Calculated properties

Compound & Symmetry & System & measured & Theory & Result \\
\hline
AuAlSnSe4 & C2 & I-4 order & - & TASK & photon energy at which the absorption coefficient reaches 10 μm⁻¹ 1.809 eV; optical reflectivity at a wavelength of 589 nm 25.77 %; refractive index n (λ = 589 nm) 2.785; optical constant k at λ = 589 nm 0.826; refractive index n (λ = 193 nm) 2.226; optical constant k at λ = 193 nm 1.405 \\
massicot (plumbous oxide) & - & - & refractive index 2.61 (massicot, at 589 nm) & LDA & photon energy at which the absorption coefficient reaches 10 μm⁻¹ 2.567 eV; optical reflectivity at a wavelength of 589 nm 28.07 %; refractive index n (λ = 589 nm) 3.253; optical constant k at λ = 589 nm 0.022; refractive index n (λ = 193 nm) 1.733; optical constant k at λ = 193 nm 1.659 \\
Ca$_{4}$Al$_{2}$Ge$_{2}$AsP & Pm & - & - & r²SCAN & photon energy at which the absorption coefficient reaches 10 μm⁻¹ 1.756 eV; optical reflectivity at a wavelength of 589 nm 40.09 %; refractive index n (λ = 589 nm) 4.130; refractive index n (λ = 193 nm) 1.080; optical constant k at λ = 193 nm 2.034 \\
ScHSSe & Cmc21 & +3% biaxial strain in the (010) plane & - & r2SCAN+D3(BJ) & photon energy at which the absorption coefficient reaches 10 μm⁻¹ 2.550 eV; optical reflectivity at a wavelength of 589 nm 23.23 %; refractive index n (λ = 589 nm) 2.854; refractive index n (λ = 193 nm) 1.708; optical constant k at λ = 193 nm 1.038 \\
TiGeO$_{4}$ & I$\bar{4}$ & - & - & HSE06 & photon energy at which the absorption coefficient reaches 10 μm⁻¹ 6.432 eV; optical reflectivity at a wavelength of 589 nm 4.751 %; refractive index n (λ = 589 nm) 1.557; optical constant k at λ = 589 nm 0.000; refractive index n (λ = 193 nm) 2.274; optical constant k at λ = 193 nm 0.123 \\
Ba2BiTaO6 & R-3 & - & - & revTPSS & photon energy at which the absorption coefficient reaches 10 μm⁻¹ 3.251 eV; optical reflectivity at a wavelength of 589 nm 18.84 %; refractive index n (λ = 589 nm) 2.534; optical constant k at λ = 589 nm 0.000; refractive index n (λ = 193 nm) 1.839; optical constant k at λ = 193 nm 1.388 \\
Mg$_{2}$ZnS$_{2}$Se & I4mm & - & - & r²SCAN & photon energy at which the absorption coefficient reaches 10 μm⁻¹ 3.567 eV; optical reflectivity at a wavelength of 589 nm 22.62 %; refractive index n (λ = 589 nm) 2.814; optical constant k at λ = 589 nm 0.027; refractive index n (λ = 193 nm) 2.726; optical constant k at λ = 193 nm 2.075 \\
tetrafluorogermane (GeF$_{4}$) & I$\bar{4}$3m & under 3 GPa pressure & - & DD-r2SCANH & photon energy at which the absorption coefficient reaches 10 μm⁻¹ 12.30 eV; optical reflectivity at a wavelength of 589 nm 2.023 %; refractive index n (λ = 589 nm) 1.332; optical constant k at λ = 589 nm 0.000; refractive index n (λ = 193 nm) 1.363; optical constant k at λ = 193 nm 0.000 \\
Li2AgF3 & P-3m1 & - & - & r2SCANh & photon energy at which the absorption coefficient reaches 10 μm⁻¹ 5.185 eV; optical reflectivity at a wavelength of 589 nm 6.078 %; refractive index n (λ = 589 nm) 1.654; optical constant k at λ = 589 nm 0.000; refractive index n (λ = 193 nm) 1.738; optical constant k at λ = 193 nm 0.606 \\
Cu$_{2}$CdSiS$_{2}$Te$_{2}$ & C2 & - & - & r²SCAN & photon energy at which the absorption coefficient reaches 10 μm⁻¹ 2.174 eV; optical reflectivity at a wavelength of 589 nm 31.28 %; refractive index n (λ = 589 nm) 3.489; optical constant k at λ = 589 nm 0.395; refractive index n (λ = 193 nm) 1.961; optical constant k at λ = 193 nm 1.960 \\
rubidium potassium cadmium oxide (RbKCdO$_{2}$) & I4mm & - & - & HSE06 & photon energy at which the absorption coefficient reaches 10 μm⁻¹ 4.211 eV; optical reflectivity at a wavelength of 589 nm 7.875 %; refractive index n (λ = 589 nm) 1.780; optical constant k at λ = 589 nm 0.000; refractive index n (λ = 193 nm) 1.806; optical constant k at λ = 193 nm 1.064 \\
Ca$_{2}$TiGeO$_{6}$ & I4/m & - & - & r²SCAN & photon energy at which the absorption coefficient reaches 10 μm⁻¹ 3.933 eV; optical reflectivity at a wavelength of 589 nm 15.03 %; refractive index n (λ = 589 nm) 2.266; optical constant k at λ = 589 nm 0.000; refractive index n (λ = 193 nm) 2.131; optical constant k at λ = 193 nm 0.653 \\
boron monoselenide (BSe) & Fmm2 & - & - & rev-vdW-DF2 & photon energy at which the absorption coefficient reaches 10 μm⁻¹ 3.304 eV; optical reflectivity at a wavelength of 589 nm 24.67 %; refractive index n (λ = 589 nm) 2.974; optical constant k at λ = 589 nm 0.000; refractive index n (λ = 193 nm) 2.259; optical constant k at λ = 193 nm 2.536 \\
ZnHF & Pmn2$_{1}$ & - & - & WC & photon energy at which the absorption coefficient reaches 10 μm⁻¹ 3.075 eV; optical reflectivity at a wavelength of 589 nm 16.46 %; refractive index n (λ = 589 nm) 2.366; optical constant k at λ = 589 nm 0.000; refractive index n (λ = 193 nm) 1.751; optical constant k at λ = 193 nm 0.869 \\
AsP$_{3}$ & R3m & (0001) in-plane biaxial strain of -2.25% & - & r2SCAN+D3(BJ) & photon energy at which the absorption coefficient reaches 10 μm⁻¹ 2.402 eV; optical reflectivity at a wavelength of 589 nm 32.49 %; refractive index n (λ = 589 nm) 3.612; optical constant k at λ = 589 nm 0.361; refractive index n (λ = 193 nm) 1.868; optical constant k at λ = 193 nm 2.187 \\
HfTi2SiO8 & Pmmn & - & - & HSE06 & photon energy at which the absorption coefficient reaches 10 μm⁻¹ 4.311 eV; optical reflectivity at a wavelength of 589 nm 15.23 %; refractive index n (λ = 589 nm) 2.280; optical constant k at λ = 589 nm 0.000; refractive index n (λ = 193 nm) 1.984; optical constant k at λ = 193 nm 0.860 \\
CaGeSe$_{2}$ & Fd$\bar{3}$m & - & - & HSE06 & photon energy at which the absorption coefficient reaches 10 μm⁻¹ 2.848 eV; optical reflectivity at a wavelength of 589 nm 30.67 %; refractive index n (λ = 589 nm) 3.482; optical constant k at λ = 589 nm 0.000; refractive index n (λ = 193 nm) 0.776; optical constant k at λ = 193 nm 2.834 \\
2H-tungsten(IV) telluride & - & - & - & LDA & photon energy at which the absorption coefficient reaches 10 μm⁻¹ 1.391 eV; optical reflectivity at a wavelength of 589 nm 47.01 %; refractive index n (λ = 589 nm) 4.749; optical constant k at λ = 589 nm 1.672; refractive index n (λ = 193 nm) 1.584; optical constant k at λ = 193 nm 1.972 \\
cesium potassium copper carbide (CsKCu$_{2}$C$_{4}$) & P4/mmm & - & - & GGA-PBEsol & photon energy at which the absorption coefficient reaches 10 μm⁻¹ 2.152 eV; optical reflectivity at a wavelength of 589 nm 18.83 %; refractive index n (λ = 589 nm) 2.443; optical constant k at λ = 589 nm 0.428; refractive index n (λ = 193 nm) 1.619; optical constant k at λ = 193 nm 0.471 \\
scandium gallium aluminum nitride (ScGa$_{2}$AlN$_{4}$) & Pmm2 & - & - & HSE06 & photon energy at which the absorption coefficient reaches 10 μm⁻¹ 4.753 eV; optical reflectivity at a wavelength of 589 nm 14.80 %; refractive index n (λ = 589 nm) 2.251; optical constant k at λ = 589 nm 0.000; refractive index n (λ = 193 nm) 2.962; optical constant k at λ = 193 nm 0.861 \\
Mg7MnO8 & P4/mmm & +1% uniaxial strain along [110] & - & mBJ & photon energy at which the absorption coefficient reaches 10 μm⁻¹ 6.742 eV; optical reflectivity at a wavelength of 589 nm 5.918 %; refractive index n (λ = 589 nm) 1.643; optical constant k at λ = 589 nm 0.000; refractive index n (λ = 193 nm) 1.905; optical constant k at λ = 193 nm 0.051 \\
magnesium orthogermanate (Mg$_{2}$GeO$_{4}$) & I4/mmm & - & Mg2GeO4 (spinel, Fd-3m): refractive index 1.768 (at 589 nm) & MS0 & photon energy at which the absorption coefficient reaches 10 μm⁻¹ 5.421 eV; optical reflectivity at a wavelength of 589 nm 8.680 %; refractive index n (λ = 589 nm) 1.835; optical constant k at λ = 589 nm 0.000; refractive index n (λ = 193 nm) 2.106; optical constant k at λ = 193 nm 0.287 \\
distrontium stannate (Sr$_{2}$SnO$_{4}$) & P4$_{2}$/ncm & uniaxial [001] strain of +1% & - & GGA-PBEsol & photon energy at which the absorption coefficient reaches 10 μm⁻¹ 4.033 eV; optical reflectivity at a wavelength of 589 nm 12.59 %; refractive index n (λ = 589 nm) 2.100; optical constant k at λ = 589 nm 0.000; refractive index n (λ = 193 nm) 2.260; optical constant k at λ = 193 nm 0.951 \\
ZrPtSSe$_{3}$ & Cm & - & - & rev-vdW-DF2 & photon energy at which the absorption coefficient reaches 10 μm⁻¹ 1.078 eV; optical reflectivity at a wavelength of 589 nm 40.47 %; refractive index n (λ = 589 nm) 3.611; optical constant k at λ = 589 nm 1.732; refractive index n (λ = 193 nm) 1.492; optical constant k at λ = 193 nm 1.865 \\
Li$_{2}$CuSbS$_{4}$ & Pc & (001) in-plane biaxial strain of -1% & - & HSE06 & photon energy at which the absorption coefficient reaches 10 μm⁻¹ 2.491 eV; optical reflectivity at a wavelength of 589 nm 22.29 %; refractive index n (λ = 589 nm) 2.788; optical constant k at λ = 589 nm 0.005; refractive index n (λ = 193 nm) 2.521; optical constant k at λ = 193 nm 0.731 \\
calcium cadmium zinc selenide (Ca$_{2}$CdZnSe$_{4}$) & Pmm2 & - & - & GGA-PBEsol & photon energy at which the absorption coefficient reaches 10 μm⁻¹ 2.855 eV; optical reflectivity at a wavelength of 589 nm 21.59 %; refractive index n (λ = 589 nm) 2.718; optical constant k at λ = 589 nm 0.207; refractive index n (λ = 193 nm) 1.724; optical constant k at λ = 193 nm 1.651 \\
SbGaCl6 & C2 & - & - & rev-vdW-DF2 & photon energy at which the absorption coefficient reaches 10 μm⁻¹ 3.330 eV; optical reflectivity at a wavelength of 589 nm 16.75 %; refractive index n (λ = 589 nm) 2.386; optical constant k at λ = 589 nm 0.000; refractive index n (λ = 193 nm) 1.165; optical constant k at λ = 193 nm 1.248 \\
SrSbAsO$_{6}$ & P312 & - & - & HSEsol & photon energy at which the absorption coefficient reaches 10 μm⁻¹ 5.842 eV; optical reflectivity at a wavelength of 589 nm 8.007 %; refractive index n (λ = 589 nm) 1.789; optical constant k at λ = 589 nm 0.000; refractive index n (λ = 193 nm) 2.146; optical constant k at λ = 193 nm 0.322 \\
ScZrNO2 & Imma & - & - & r²SCAN & photon energy at which the absorption coefficient reaches 10 μm⁻¹ 2.638 eV; optical reflectivity at a wavelength of 589 nm 23.44 %; refractive index n (λ = 589 nm) 2.870; optical constant k at λ = 589 nm 0.135; refractive index n (λ = 193 nm) 2.112; optical constant k at λ = 193 nm 1.220 \\
CN$_{2}$OSe$_{2}$ & P2$_{1}$2$_{1}$2$_{1}$ & - & - & rev-vdW-DF2 & photon energy at which the absorption coefficient reaches 10 μm⁻¹ 1.658 eV; optical reflectivity at a wavelength of 589 nm 34.72 %; refractive index n (λ = 589 nm) 2.196; optical constant k at λ = 589 nm 1.800; refractive index n (λ = 193 nm) 1.901; optical constant k at λ = 193 nm 0.890 \\
digallium tetrabromide (GaBr$_{2}$) & C2/m & - & - & LAK & photon energy at which the absorption coefficient reaches 10 μm⁻¹ 3.581 eV; optical reflectivity at a wavelength of 589 nm 12.69 %; refractive index n (λ = 589 nm) 2.107; optical constant k at λ = 589 nm 0.000; refractive index n (λ = 193 nm) 2.054; optical constant k at λ = 193 nm 0.946 \\
corundum-type gallium sesquioxide & - & applied [11$\bar{2}$0]–[1$\bar{1}$00] shear of +2.25% & Ga2O3 (R-3c): refractive index 2.01 (film, 269 nm, at 633 nm, spectroscopic ellipsometry) & r²SCAN & photon energy at which the absorption coefficient reaches 10 μm⁻¹ 4.825 eV; optical reflectivity at a wavelength of 589 nm 11.01 %; refractive index n (λ = 589 nm) 1.993; optical constant k at λ = 589 nm 0.000; refractive index n (λ = 193 nm) 2.256; optical constant k at λ = 193 nm 0.302 \\